crystal & symmetry & system & theory & remark & result & observed \\
\hline
LiGeSb & P6_3mc & - & MACE-MPA-0 (machine-learned potential) & without LO-TO splitting & top zone-centre optical mode 244 cm-1 & - \\
In6P2As3Sb & P3m1 & - & r²SCAN & - & V/N 29 Å3/atom & - \\
LiBiCl6 & P312 & - & vdW-DF3-opt1 & - & formation energy from the elements -1.0 eV/atom & - \\
PtS & P42/mmc & - & PET-OMAD-S (machine-learned potential) & - & bulk modulus 135 GPa & - \\
FrAuS & Cmcm & - & r2SCAN+D3(BJ) & - & V/N 34 Å3/atom & - \\
PtCu2Ga & P4/mmm & - & MACE-MPA-0 (machine-learned potential) & - & G_VRH 52.85 GPa; Hill-averaged Young's modulus 143.0 GPa; c11 204.4 GPa; c12 152.1 GPa; c13 131.6 GPa; c33 220.5 GPa & - \\
Pt2Ge & I4/mmm & - & HSE & - & average DOS within approximately ±0.2 eV of the Fermi level 0.217 states/eV per atom; Fermi-surface average of v_F 12.50 10⁵ m/s & - \\
Cd2Si & Fm-3m & - & vdW-DF2 & - & formation energy from the elements 0.3 eV/atom & - \\
WPdNi4 & F-43m & - & r2SCAN+rVV10 & - & calculated energy gap 0.0 eV & - \\
GaAl5P6 & P-4m2 & at 3 GPa & r²SCAN & - & V/N 20 Å3/atom & - \\
Au5Ag & Cmmm & uniaxial ε_[010] = +1%, ε_⊥ = 0 & GGA-PBEsol & - & calculated energy gap 0.0 eV & - \\
RuAl3 & Cmcm & - & PET-MAD-S 1.6 (machine-learned potential) & - & V/N 15 Å3/atom & - \\
gamma-selenium dioxide & Pmc2_1 & - & PET-MAD-S 1.6+D3(BJ) (machine-learned potential) & without LO-TO splitting & top zone-centre optical mode 926 cm-1 & - \\
Ti3WPt2 & P4/mmm & - & DFT-LDA & doubtful: it includes the strain energy of another functional's geometry & formation energy from the elements -0.6 eV/atom & - \\
Mg4Hg3O7 & I4/mmm & - & PET-OMAD-S (machine-learned potential) & - & c44 11.02 GPa; ν_H 0.395; longitudinal wave velocity of the polycrystalline aggregate 4.260 km s⁻¹; speed of sound (shear waves, polycrystal) 1.778 km s⁻¹; θ_D^el 262.4 K & - \\
Se2S & C2 & - & r2SCAN+D3(BJ) & doubtful: it relaxed to a cell whose proportions differ from the given one's by over 8% & calculated energy gap 1.5 eV & - \\
SbAlPAs & R3m & - & MS-PBEl & - & average DOS within approximately ±0.2 eV of the Fermi level 0.413 states/eV per atom & - \\
K2CdZrO4 & I-4 & - & DFT-LDA & - & V/N 18 Å3/atom & - \\
Ba3SrNb2O9 & P-3m1 & - & GGA-PBEsol & - & mean electronic dielectric constant ε_∞ 4.579; static refractive index n(0) averaged over directions 2.140; n_e − n_o -0.109 & - \\
La4O & Pm-3m & - & GGA-PBEsol & - & average DOS within approximately ±0.2 eV of the Fermi level 1.059 states/eV per atom & - \\
TaZr3CN3 & P4mm & - & HSE & - & formation energy from the elements -1.4 eV/atom & - \\
MgBiSe2Br & C2/m & - & mTASK & doubtful & harmonic mean of the directional hole effective masses 1.151 m_0 & - \\
Ti2AlN MAX phase & - & - & r²SCAN & - & a-axis length 2.977 Å; unit-cell parameter c 13.62 Å; crystallographic density D_x 4.344 g/cm^3; average nearest-neighbour interatomic distance 2.263 Å; shortest bond length from N to its first coordination sphere 2.076 Å; longest N–X distance (X = first-shell neighbor) 2.076 Å & a = 2.987 Å (powder, X-ray diffraction), density = 4.31 g/cm³ (H phase, 298 K, from X-ray lattice parameters) \\
YRhC2 & Amm2 & -2% uniaxial strain parallel to [010] & r²SCAN & doubtful & Fermi-surface average of v_F 3.655 10⁵ m/s & - \\